{"compound": "pyrite-type SiAs₂", "space_group": "Pa3̄, #205", "method": "r²SCAN", "V/N [Å³ per atom]": 19, "experiment": "volume = 18.21 Å³/atom (diffraction)"}
{"compound": "GeCl₄", "space_group": "C2/c, #15", "system": "at 3 gigapascals", "method": "PET-MAD-S 1.6+D3(BJ) (machine-learned potential)", "frequency of the lowest Γ-point optical mode (negative values denote imaginary frequencies) [cm^-1]": 58.77}
{"compound": "Ga₂In₃N₄As", "space_group": "R3m, #160", "method": "MS-B86bl", "average DOS within approximately ±0.2 eV of the Fermi level [states/eV per atom]": 0.050}
{"compound": "AlPS₃Se", "space_group": "P1, #1", "method": "r²SCAN", "V/N [Å³ per atom]": 24}